Computed values

At the DFT-HSE06 level, a sheet of In6Se5S (+2% uniaxial strain along a shortest lattice vector) shows a calculated direct band gap of 2.274 eV. At the DFT (LDA) level, 4H-SiC (P63mc) (started as P63mc) shows a calculated direct band gap of 3.398 eV. Experiment gives SiC (3C, F-43m) a smallest direct gap of 6.0 eV (298 K). At the HSE06@PBE level, GaAl2PAs2 (P3m1) (+1% uniaxial strain along [0001], other dimensions held) shows a calculated direct band gap of 2.134 eV. At the DFT-PBEsol level, rhombohedral BaZnSeTe (#160) shows a calculated direct band gap of 0.957 eV. According to HSE06@PBE, trigonal Al3PAs2 (#156) (+1.5% isotropic strain within the (11-20) plane) has a calculated direct band gap of 2.502 eV. According to DFT-PBE, HfZr3O8 (Immm) has a calculated direct band gap of 3.642 eV. At the rVV10 level, a sheet of WMoO6 (-1% biaxial strain in its plane) shows a calculated direct band gap of 2.163 eV. At the HSE06@PBE level, monoclinic Li8SrMgB4O12 (#10) shows a calculated direct band gap of 6.375 eV. At the DFT-PBE level, CdHgZn6S8 (P3m1) shows a calculated direct band gap of 0.900 eV. According to HSEsol, Cd2SSe (P4/mmm) has a calculated direct band gap of 1.441 eV. According to DFT-PBE, orthorhombic GeSi2O6 (#21) (+2% isotropic strain within the (010) plane) has a calculated direct band gap of 4.606 eV. At the DFT-r2SCAN level, hexagonal SiO2 (#180) (uniaxially strained by +1% along [0001]) shows a calculated direct band gap of 6.432 eV. When unstrained SiO2 (P42/mnm) is measured, the optical gap is 8.75 eV (single crystal, 290 K, optical absorption threshold). At the LAK level, orthorhombic Pb2SnTiO6 (#44) shows a calculated direct band gap of 3.190 eV. At the DFT-r2SCAN level, rhombohedral Al4PAs2Sb (#160) (uniaxially strained by -0.5% along [0001]) shows a calculated direct band gap of 1.200 eV. At the r2SCAN+rVV10 level, trigonal Ge2SbInSe5 (#156) (remark: doubtful: the gap is so narrow that the bands may be crossed or inverted) shows a calculated direct band gap of 0.121 eV. At the DFT-HSE06 level, wurtzite InP (#186) shows a calculated direct band gap of 1.283 eV. As measured, InP (P63mc) has a band gap of 1.42 eV (nanostructure, 300 K, photoluminescence).